Calculated properties

Na2SeS4 (space group Pnma) was studied in HSE06, where its calculated smallest direct gap equals 2.38 eV.

As measured, SrZnO2 (Pnma) has a band gap of 3.95 eV (nanostructure, optical absorption edge). SrZnO2 (space group Pnma) was studied in HSE06, where its calculated band gap Eg equals 3.89 eV.

K6ZnGa4Ge17Si12 (space group F-43m) was studied in r²SCAN, where its G-modulus equals 47 GPa and its Young's modulus equals 114 GPa.

Within r²SCAN, Na2AgPS4 (space group I-4) is found to have a net magnetic moment μ of 0.00 μB per atom.

The (02-21) facet of IrGaSi6 (space group R-3) was studied in r²SCAN, where its surface energy γ equals 1.19 J m⁻².

Within perturbation theory (r2SCAN), BiSbSe4 (space group Cm) (temperature: 600, bands: hse06, carriers: electrons, doping: 19) is found to have a clamped-ion permittivity ε∞ used for AMSET transport calculations of 14.8.

BeZnSn2As4 (space group I-4) was studied in r²SCAN, where its calculated band gap Eg equals 0.80 eV.

BaGe2TeSe4 (space group I4122) was studied in r2SCAN+rVV10, where its net magnetic moment μ equals 0.00 μB per atom.

When In2O3 (Ia-3) is measured, the band gap is 2.7 eV. bixbyite In2O3 (space group Ia-3) was studied in HSE06, where its calculated band gap Eg equals 2.60 eV.

Within r2SCAN, with independent particles, Cu3AsSe3S (space group Cm) is found to have an extinction coefficient κ of the film at a wavelength of 365 nm of 1.62 and a Re(ñ) of the film at 365 nm of 2.42.

When VN (NaCl type, Fm-3m) is measured, the shear modulus is 142 GPa. When VN (cubic, Fm-3m) is measured, the Young's modulus is 380 GPa (298 K). Within r²SCAN, WC-type VN is found to have a G-modulus of 279 GPa and a Young's modulus of 664 GPa.

Within r²SCAN, the (10-2) facet of SrPbLuTaO6 (space group P21) (remark: perhaps lowered by a distortion) is found to have a surface energy γ of 1.18 J m⁻².

Within r²SCAN, the (311) facet of BaSbO3 (space group Fm-3m) is found to have a surface energy γ of 0.35 J m⁻².

AgCuSc2Te4 (space group P3m1) (temperature: 900, bands: hse06, carriers: electrons, doping: 19) was studied in strained cells' stresses (r2SCAN), where its AMSET input longitudinal modulus equals 82 GPa.

c-Zr3N4 (space group I-43d) (carriers: holes) was studied in PBEsol, with HSE06's band energies, where its hole mobility along the highest-mobility axis (full matrix elements) equals 160 cm²/(V s), its hole mobility weighted by the density-of-states effective mass to the power 3/2 equals 210 cm²/(V s), its hole transport relaxation time τh equals 74 fs, its p-type Seebeck coefficient magnitude predicted by that model for 10¹⁸ carriers/cm³ equals 470 μV/K, its acoustic-phonon contribution to the hole resistivity, to the nearest 5% equals 15 % and its m*_DOS,h (HSE06 bands) equals 1.19 mₑ.

Within strained cells' levels (r2SCAN, without spin-orbit coupling), Ag2MgGeTe4 (space group Pc) is found to have a hole deformation potential of 1.8 eV.